Calculated properties

compound  symmetry  case  method  result  experiment
hexagonal MgPtAu$_{4}$  P$\bar{6}$  -  r2SCAN  average volume per atom 17.0 Å3/atom  -
orthorhombic Fe$_{3}$NiP$_{4}$  Pmc2$_{1}$  -  r2SCAN  site magnetic moment (max.) 1.03 Bohr magnetons; saturation magnetization 0.00 T; absolute spin polarisation at the Fermi level 0.0 %  -
orthorhombic CsCu$_{2}$Cl$_{3}$  Cmcm  -  r2SCAN+rVV10  mass per unit volume 4.15 g/cc; energy above the convex hull of competing phases 23 meV atom⁻¹; energy of cohesion 3.37 eV per atom  -
triclinic Bi$_{3}$O$_{2}$ClF$_{4}$  P$\bar{1}$  -  r2SCAN+rVV10  computed min. direct gap 4.11 eV  -
cubic Cs$_{2}$GdMn(CN)$_{6}$  Fm$\bar{3}$m  -  r2SCAN  ΔE$_{f}$ -0.49 eV per atom  -
triclinic Ba$_{5}$Ni$_{5}$F$_{29}$  P1  -  r2SCAN+U  ΔE$_{f}$ -2.70 eV per atom  -
rhombohedral KAsF6  R-3  -  HSE06  ΔE$_{f}$ -2.55 eV per atom  -
monoclinic YAcNb$_{2}$O$_{8}$  C2  -  r2SCAN  ΔE$_{f}$ -3.41 eV per atom  -
Cs4I3Cl  P4/mmm  -  r2SCAN+rVV10  average volume per atom 43.9 Å3/atom  -
trigonal LiSrI$_{3}$  P3m1  -  HSE06  computed min. direct gap 4.51 eV  -
triclinic Ni$_{3}$O$_{4}$(OH)$_{2}$  P$\bar{1}$  -  r2SCAN  average volume per atom 8.8 Å3/atom  -
Ba2InSbSe5  Cmc21  -  r2SCAN  mass per unit volume 5.46 g/cc; energy above the convex hull of competing phases -9 meV atom⁻¹; energy of cohesion 3.80 eV per atom  Ba2InSbSe5 (orthorhombic): density 5.65 g/cm³ (153 K, calculated from X-ray cell)
monoclinic Cr$_{2}$NbO$_{6}$  C2/m  -  r2SCAN+U  mass per unit volume 5.20 g/cc; energy above the convex hull of competing phases 21 meV atom⁻¹  -
orthorhombic Ba$_{5}$NiZn$_{2}$  Fmmm  -  r2SCAN  ΔE$_{f}$ -0.04 eV per atom  -
rhombohedral manganese(III) chloride  R$\bar{3}$c  -  r2SCAN+rVV10  ΔE$_{f}$ -1.34 eV per atom  -
GdPt4Tl  F-43m  -  r2SCAN  mass per unit volume 16.97 g/cc; energy above the convex hull of competing phases -49 meV atom⁻¹; energy of cohesion 5.58 eV per atom; total DOS at the Fermi energy 0.51 per eV per atom  -
tetragonal ordered SrHf$_{0.5}$Ti$_{0.5}$O$_{3}$  I4/m  -  r2SCAN  net magnetization 0.00 μB per atom  -
monoclinic potassium pyrovanadate  C2/m  -  r2SCAN  mass per unit volume 2.51 g/cc; energy above the convex hull of competing phases 89 meV atom⁻¹; energy of cohesion 4.89 eV per atom  -
orthorhombic lanthanum cobaltite  Pnma  -  r2SCAN  computed bandgap 0.42 eV  LaCoO3 (rhombohedral distorted perovskite, R-3c): band gap 0.6 eV
2H-tantalum ditelluride  -  spin-restricted  r2SCAN+rVV10  ΔE$_{f}$ -0.40 eV per atom  -
LiRhGa2  Fm-3m  -  r2SCAN  average volume per atom 13.6 Å3/atom  volume 13.55 Å³/atom (diffraction)
orthorhombic Cs$_{2}$Fe$_{2}$O$_{3}$Se  Pma2  -  r2SCAN  computed min. direct gap 2.29 eV  -
orthorhombic TlCuHfSe$_{3}$  Cmcm  -  HSE06  ΔE$_{f}$ -1.00 eV per atom  -
orthorhombic Zr$_{3}$ZnN  Cmcm  -  r2SCAN  ΔE$_{f}$ -1.01 eV per atom  -
antifluorite sodium selenide  -  -  PBE  average volume per atom 26.8 Å3/atom  volume 26.31 Å³/atom (diffraction)
cubic Cs$_{2}$TlBiF$_{6}$  Fm$\bar{3}$m  -  HSE06  computed bandgap 3.90 eV  -
rhombohedral CuAu$_{2}$RhO$_{4}$  R$\bar{3}$m  -  r2SCAN  mass per unit volume 10.50 g/cc; energy above the convex hull of competing phases 71 meV atom⁻¹; total DOS at the Fermi energy 0.65 per eV per atom  -
BaSr2Sb2  P-3m1  -  PBE  net magnetization 0.00 μB per atom  -
monoclinic NaCa$_{3}$FeO$_{5}$  C2/m  -  r2SCAN+U  ΔE$_{f}$ -2.61 eV per atom  -
CsYO2  R-3m  -  PBE  computed bandgap 2.66 eV  -
hexagonal NbMnSi  P$\bar{6}$2m  -  r2SCAN  average volume per atom 14.4 Å3/atom  volume 14.07 Å³/atom (diffraction)
tetragonal vanadium(V) oxide  I4$_{1}$  spin-restricted  r2SCAN+U  mass per unit volume 1.84 g/cc  V2O5 (Pmmn): density 3.357 g/cm³